wolframite-type scandium niobate, Ga-for-Sc substitution, on 1 of 4 sublattice sites by r2SCAN0 => calculated width of the largest electronic gap close to E_F 6.180 eV, calculated highest occupied to lowest unoccupied eigenvalue gap 6.180 eV [expt.: undoped ScNbO4 (monoclinic wolframite-type, P2/c): band gap 4.8 eV (powder, UV-vis diffuse reflectance)]
(10-11)-oriented Cu2Pt2Co surface in R-3m, t_film = 6.9 Å by EAM (force field) => surface energy γ 2.44 J/m^2
Ga3Al3PAs2Sb3 in Cm by r2SCAN => heat of formation -0.35 eV/atom
HfZrTi2Si8 in Pm, Ta substituting for Ti (site 1 of 2), 1 in 4 by r2SCAN => lattice parameter a 7.206 angstrom, lattice constant b 3.618 angstrom, cell length c 7.327 angstrom, mean dopant–neighbour distance over the 10 closest atoms 2.736 angstrom, volumetric strain based on volume per atom 0.154 %